Simulation summary

Within HSE, In7PAs4Sb2 (space group R3m, #160) is found to have a V/N of 29.9 Å^3/atom.

MnAl12 (space group Im-3) (+1.5% biaxial strain in the (001) plane) was studied in GGA-PBEsol, where its V/N equals 16.1 Å^3/atom.

CrMo4Si3 (space group I4/mcm, #140) (under biaxial strain of -0.5% in the (100) plane) was studied in GGA-PBEsol, where its V/N equals 13.4 Å^3/atom.

Within GGA-PBEsol, L1₂-ordered AgPt3 is found to have a V/N of 15.3 Å^3/atom. Measurements on AgPt3 (Pm-3m) find a volume of 14.83 Å³/atom (diffraction).

FeV3N (space group Cmcm, #63) was studied in HSE, where its V/N equals 10.7 Å^3/atom.

Within WC, LiCs2NF6 (space group Fm-3m, #225) is found to have a V/N of 14.3 Å^3/atom.

AlNaTe2 (space group I-42d, #122) was studied in GGA-PBEsol, where its V/N equals 33.0 Å^3/atom.

HfAgSi2 (space group P4/nmm) was studied in HSE03+SOC, where its V/N equals 16.7 Å^3/atom.